First-principles data

* orthorhombic TaVP2 (No. 44): DFT-PBE volume 14.7 Å³ per atom
* rhombohedral GeBiSbSe4 (No. 160): rev-vdW-DF2 volume 26.6 Å³ per atom
* B2 rhodium aluminide: MACE-MPA-0 (machine-learned potential) volume 13.5 Å³ per atom
* 2H-tungsten disulphide: PET-OMAD-S+D3(BJ) (machine-learned potential) volume 16.5 Å³ per atom; vs measured: volume = 17.68 Å³/atom (diffraction)
* orthorhombic YScIn2N4 (No. 25): DFT (LDA) volume 12.3 Å³ per atom
* zinc-blende ZnS (No. 216): DFT-PBE volume 20.2 Å³ per atom; vs measured: volume = 19.84 Å³/atom (diffraction)
* RhSn (P213): DFT (LDA) volume 16.5 Å³ per atom; vs measured: volume = 16.90 Å³/atom (diffraction)
* monoclinic ordered Ge0.75Si0.25 (No. 8): GFN1-xTB (tight binding) volume 23.7 Å³ per atom
* zinc-blende gallium antimonide: PET-MAD-S 1.6 (machine-learned potential) volume 28.9 Å³ per atom
* tetragonal Bi2GaAlSb4 (No. 121): PET-MAD-S 1.6 (machine-learned potential) volume 35.7 Å³ per atom
* tetragonal Cs2TeSeO8 (No. 119): DFT-r2SCAN volume 21.1 Å³ per atom
* ZnHgS2 (P-4m2): DFT-PBEsol volume 22.1 Å³ per atom
* zinc-blende aluminum antimonide: PET-OMAD-S (machine-learned potential) volume 29.2 Å³ per atom; vs measured: volume = 28.86 Å³/atom (diffraction)
* rhombohedral In2Ga2Sb3P (No. 160): DFT-PBE volume 30.7 Å³ per atom
* cubic ordered Sn0.125Si0.375Ge0.5 (No. 215): GFN1-xTB (tight binding) volume 24.1 Å³ per atom
* orthorhombic ordered Mg0.5Zn0.5O (No. 31): SevenNet-l3i5 (machine-learned potential) volume 12.3 Å³ per atom
* monoclinic Hf4Zr2C5N (No. 8): DFT-PBEsol volume 12.3 Å³ per atom
* monoclinic ordered Ge1.5Sn1.5N4 (No. 6): PET-OMat-S (machine-learned potential) volume 14.8 Å³ per atom
* khatyrkite (Al2Cu): DFT-r2SCAN volume 14.4 Å³ per atom; vs measured: volume = 14.96 Å³/atom (diffraction)
* orthorhombic ZrSiC2 (No. 26): PET-OMat-S (machine-learned potential) volume 13.0 Å³ per atom
* orthorhombic TaNb2N3 (No. 38): DFT-r2SCAN volume 10.8 Å³ per atom
* monoclinic Sn4Sb2BrCl (No. 10): DFT-PBE volume 31.5 Å³ per atom
* tetragonal Ru2ZnGe (No. 123): DFT-PBE volume 13.9 Å³ per atom
* monoclinic MgTiO3 (magnesium metatitanate) (No. 12): DFT-PBE volume 11.4 Å³ per atom; vs measured: MgTiO3 (R-3): volume = 10.26 Å³/atom (diffraction)